1. UCo6Ge6 in P6/mmm: rVV10 volume per atom 14.0 Å3/atom
2. Cd3ZnS2Te2 in R3m: TPSS calculated Eg (direct) 0.308 eV
3. FePbGe in P4/mbm: r²SCAN (remark: doubtful) ΔE vs. Ima2 order -14.09 meV atom⁻¹
4. SbCl5 in P21/c, at 4 GPa: rVV10 volume per atom 23.1 Å3/atom; vs experiment: SbCl5 (P21/c) at ambient pressure: volume 27.27 Å³/atom (diffraction)
5. In4SnTe4 in Pa-3: HSE formation energy per atom -0.38 eV per atom
6. V2Fe in P-3m1: GGA-PBEsol mean density of states in a window of roughly ±0.2 eV centred on EF 0.605 states/eV per atom
7. Cu2Sn3Pb in Pn-3m: r²SCAN lattice constant a 6.498 angstrom, crystal density 8.356 g/cm3, average nearest-neighbour interatomic distance 2.814 angstrom
8. SnTe2 in Pa-3, Pbca prior to optimization: rVV10 bulk modulus B0 31 GPa